HSE06+D3(BJ) run on Nb3Te2 (I4/mmm, #139), ε_biax = -1% in the (001) plane finished: volume = 20.1 Å³/atom
r2SCAN run on BrCs6H4I (C2/m, #12) finished: static dielectric constant = 7.6
PBEsol+D3 run on Cs2MgPbS4 (I-42m) finished: hole mass (harmonic mean over directions) = 0.666 m_e, shear modulus (Hill average) = 13.31 GPa, Young's modulus (Hill average) = 34.03 GPa, elastic constant C11 = 47.68 GPa, elastic constant C12 = 10.14 GPa
PBEsol run on Cs2GeP2 (Ibam), -1.2% biaxial strain in the (100) plane finished: computed smallest direct gap = 1.570 eV
HISS+SOC run on Pt6TaW (P-6m2, #187) finished: volume = 15.1 Å³/atom
SCAN+rVV10 run on 3C-aluminum nitride finished: volume = 10.4 Å³/atom; vs lab value: AlN (P63mc): volume = 10.43 Å³/atom (diffraction)
WC run on AgAl2Pd (Fm-3m, #225) finished: density of states within about 0.2 eV of the Fermi level = 0.205 states/eV per atom
r2SCAN run on O3S3W2 (C2/m, #12) finished: density of states within about 0.4 eV of the Fermi level = 0.133 states/eV per atom, highest zone-centre vibration of the computed cell = 846.0 cm⁻¹
r2SCAN run on CuGaLaNi (R3m, #160) finished: density of states within about 0.2 eV of the Fermi level = 0.672 states/eV per atom, mean Fermi velocity = 4.011 10⁵ m/s, Drude plasma energy (mean over directions) = 4.536 eV, Drude plasma energy (in the basal plane) = 5.160 eV, Drude plasma energy (along c) = 2.912 eV, resistivity times mean free path, ρλ (mean over directions) = 13.11 10⁻¹⁶ Ω m²
r2SCAN run on BeZn3S4 (P-4m2) finished: mean electron effective mass = 0.24 m_e
TPSS run on zircon-type lanthanum vanadate finished: computed smallest direct gap = 3.054 eV
PBEsol run on Al3Ni2 (Immm, #71), ε_biax = +2% in the (100) plane finished: volume = 13.3 Å³/atom
rVV10 run on BiSSbTe2 (C2/m, #12) finished: bulk modulus = 33 GPa
r2SCAN+D3(BJ) run on Bi2CsKO4 (C2, #5) finished: formation energy = -1.48 eV/atom
r2SCAN run on Al2CsKPb2 (P4mm, #99) (remark: doubtful) finished: density of states within about 0.2 eV of the Fermi level = 0.130 states/eV per atom
SevenNet-l3i5 (machine-learned potential) run on Hf3NbC2N2 (P-6m2) finished: lowest optical phonon at the zone centre (negative if imaginary) = 87.07 cm⁻¹